Calculated properties

Measurements on TiSi (Pnma) find a = 6.55, b = 3.64, c = 4.99 Å (published cell of synthetic TiSi, on the paper's own axes). Measurements on unstrained TiSi (orthorhombic, Pnma) find a density of 4.34 g/cm³ (printed as specific gravity). At the DFT-PBE level, B27 TiSi (uniaxially strained by +2% along [001]) shows a lattice constant a of 6.503 Å, a cell parameter along the b axis of 3.635 Å, a c-axis lattice parameter of 5.109 Å, a theoretical density of 4.178 g/cm³, a mean nearest-neighbour (NN) spacing of 2.498 Å and a shortest Ti nearest-neighbour distance of 2.581 Å.